Computed values

| compound | symmetry | case | observed | theory | remark | result |
|---|---|---|---|---|---|---|
| Ti3NiSi3 | C2/m | - | - | r²SCAN | - | D_calc 4.81 g cm⁻³; energy above the lowest-energy combination of other phases 28 meV/atom; E_coh 5.47 eV/atom; electronic DOS g(EF) 0.58 per eV per atom |
| ordered Mg0.5Cd0.5Te | R3m | - | - | r²SCAN+rVV10 | - | shear modulus μ 13 GPa; modulus of elasticity in tension 36 GPa |
| Sc4ZrN4 | I4/m | - | - | r²SCAN | - | V/N 12.9 Å³/atom |
| Mn6Fe7 | R-3m | - | - | r²SCAN | - | mean formation energy of a set of vacancies 1.72 eV |
| SmInS3 | Pnma | - | - | r²SCAN | - | V/N 21.1 Å³/atom |
| Sr3Ga2O6 | R3c | - | - | r²SCAN | - | V/N 16.1 Å³/atom |
| Co5Al3 | Cmmm | (221) surface | - | GGA-PBEsol | - | work function 4.90 eV |
| Ag8PdGa7O16 | C2/m | (110)-oriented surface | - | r²SCAN | - | surface energy γ 1.26 J m-2 |
| CaGe3S4 | Pm | - | - | r²SCAN+rVV10 | - | shear modulus μ 30 GPa; modulus of elasticity in tension 73 GPa |
| CsCl-type LaZn | Pm-3m | - | volume 26.37 Å³/atom (diffraction) | r²SCAN+rVV10 | - | V/N 26.0 Å³/atom |
| Al2Sn2O7 | C2/c | - | - | HSE | - | magnetic moment per atom 0.00 Bohr magnetons per atom |
| ordered FeGe0.5Si0.5 | P4/mmm | Co_i defect | - | r²SCAN | for that concentration alone | Co–host binding energy for a single guest atom -4.25 eV |
| Sr2MgN2 | I4/mmm | - | - | r²SCAN | - | magnetic moment per atom 0.00 Bohr magnetons per atom |
| Tl4Nb4O13 | Pmma | - | - | r²SCAN, harmonic | - | lowest Γ-point optical phonon frequency (r2SCAN, negative if imaginary) -112 cm^-1; highest Γ-point phonon frequency without LO-TO splitting (r2SCAN) 852 cm^-1; minimum r2SCAN phonon frequency at cell-doubling zone-boundary points (negative if imaginary) -97 cm^-1; max. imag. phonon freq. (r2SCAN, listed as negative, 0 if none) -112 cm^-1; highest frequency in the r²SCAN phonon dispersion 858 cm^-1 |
| LiSr4B3N6 | Im-3m | - | - | G0W0 with spin-orbit coupling | - | computed energy gap 3.94 eV |
| Ca2PI | R-3m | (0001) surface | - | r²SCAN+rVV10 | may be polar | surface energy γ 1.01 J m-2 |